formula, space group, system, method, calculated band gap [eV], measured
Ba2MnFeO6, P4/mmm, -1.6% uniaxial strain along [100], DFT-PBEsol, 0.00, -
InAlP2, "P-4m2, #115", -, HSE06@PBE, 2.29, "Al0.5In0.5P (alloy, F-43m): smallest direct gap 2.69 eV (film, 5 K)"
rock-salt PbTe, Fm-3m, -, GW (G0W0 from PBEsol), 1.05, band gap 0.3 eV (rock-salt)
TaNbI8, "P422, #89", -, DFT-r2SCAN, 0.00, -